{"formula": "Na4K2I5Cl", "sg": "C2/m", "case": "on the lattice of Na4Ag2I5Cl", "xc": "HSE12", "theoretical smallest direct gap [eV]": 5.048}
{"formula": "K₂AgBr₇ (potassium silver bromide)", "sg": "I4/mmm", "xc": "WC", "theoretical smallest direct gap [eV]": 0.642}
{"formula": "NaNbS₂ (sodium niobium sulfide)", "sg": "P6̄m2", "case": "(0001) biaxial strain, ε = -1%", "xc": "LDA+SOC", "theoretical smallest direct gap [eV]": 1.471}
{"formula": "MgGa2Te4", "sg": "P-42m", "xc": "DFT-r2SCAN", "theoretical smallest direct gap [eV]": 1.042}
{"formula": "chalcopyrite magnesium silicon phosphide", "case": "uniaxial strain ε = -1.5% along [110]", "xc": "DFT-HSE06", "theoretical smallest direct gap [eV]": 2.071, "hole mass (harmonic mean over directions) [m_e]": 0.362, "energy relative to the unstrained cell [meV/atom]": 1.318, "uniaxial stress, positive in tension [GPa]": -1.354, "expt.": "unstrained MgSiP2 (chalcopyrite, I-42d): band gap = 2.34 eV (UV-vis-NIR transmittance)"}
{"formula": "SeO2", "sg": "P212121", "xc": "v2-sregTM", "theoretical smallest direct gap [eV]": 3.710}
{"formula": "W2MoSe4Te2", "sg": "P3m1", "case": "+1.5% biaxial strain in the (0001) plane, other dimensions held", "xc": "rev-vdW-DF2", "theoretical smallest direct gap [eV]": 0.772}
{"formula": "SrLa₂SnO₆ (strontium lanthanum tin oxide)", "sg": "R3", "case": "(0001) biaxial strain, ε = +1%", "xc": "GW (G0W0 from r2SCAN)", "theoretical smallest direct gap [eV]": 5.578}
{"formula": "In₂Al₆As₆BiSb", "sg": "Cm", "xc": "DFT-r2SCAN", "theoretical smallest direct gap [eV]": 0.468}
{"formula": "Nb₂MoO₈ (niobium molybdenum oxide)", "sg": "Cmm2", "xc": "GW (G0W0 from r2SCAN)", "theoretical smallest direct gap [eV]": 3.114}
{"formula": "GeSi5", "sg": "P2/c", "case": "+3% biaxial strain in the (001) plane", "xc": "TPSSh", "theoretical smallest direct gap [eV]": 0.630}
{"formula": "Ti₃Si₄C₇", "sg": "R3m", "case": "(0001) biaxial strain, ε = +0.8%", "xc": "DFT-HSE06", "theoretical smallest direct gap [eV]": 1.998}
{"formula": "Sn₂ZnCdTe₄ (tin zinc cadmium telluride)", "sg": "P3m1", "case": "(0001) biaxial strain, ε = +1%", "xc": "rev-vdW-DF2", "remark": "doubtful: the gap is so narrow that the bands may be crossed or inverted", "theoretical smallest direct gap [eV]": 0.411}
{"formula": "C₃₁H₁₉N₃", "sg": "Cc", "xc": "SCC-DFTB+LJ (tight binding)", "theoretical smallest direct gap [eV]": 2.778}
{"formula": "In3Ga2P5", "sg": "I-4m2", "xc": "DFT-r2SCAN", "theoretical smallest direct gap [eV]": 1.269}
{"formula": "Ba4SbTe2I", "sg": "I4/mmm", "xc": "M06-SX", "theoretical smallest direct gap [eV]": 1.278}
{"formula": "MgHg₂Zn₃Te₆ (magnesium mercury zinc telluride)", "sg": "Pmm2", "case": "at 3 GPa", "xc": "DFT-HSE06", "theoretical smallest direct gap [eV]": 1.544, "hole mass (harmonic mean over directions) [m_e]": 0.238}
{"formula": "C₁₆H₁₁ClO", "sg": "P1", "case": "+1% biaxial strain in (001), no Poisson relaxation", "xc": "HSE06+D3(BJ)", "theoretical smallest direct gap [eV]": 3.083, "hole mass (harmonic mean over directions) [m_e]": 2.775}
{"formula": "Kr", "sg": "Fm-3m", "case": "at 8 GPa", "xc": "mBEEF", "theoretical smallest direct gap [eV]": 9.565, "expt.": "Kr (solid, Fm-3m) at ambient pressure: band gap = 11.7 eV (from Wannier series limit, n=2 and 3 lines, optical exciton series)"}
{"formula": "Pb4SSe2Te", "sg": "P2/m", "case": "at 1.5 GPa", "xc": "DFT-HSE06", "theoretical smallest direct gap [eV]": 0.559}
{"formula": "Cd₇ZnSeTe₇", "sg": "R3m", "case": "(0001) biaxial strain, ε = +2%", "xc": "DFT-HSE06", "theoretical smallest direct gap [eV]": 1.220}
{"formula": "LiInO2", "sg": "R-3m", "xc": "ωB97X", "theoretical smallest direct gap [eV]": 7.989}
{"formula": "RuBi₄Br₂ (ruthenium bismuth bromide)", "sg": "I4/m", "case": "(110) biaxial strain, ε = +2%", "xc": "HSE06+D3(BJ)", "remark": "doubtful: the cells may differ in a second way, such as a distortion that only some of them made, so their differences needn't come from the stated change", "theoretical smallest direct gap [eV]": 1.178}
{"formula": "Sc₆WO₁₂ (scandium tungsten oxide)", "sg": "R3̄", "xc": "SCAN0", "theoretical smallest direct gap [eV]": 5.882}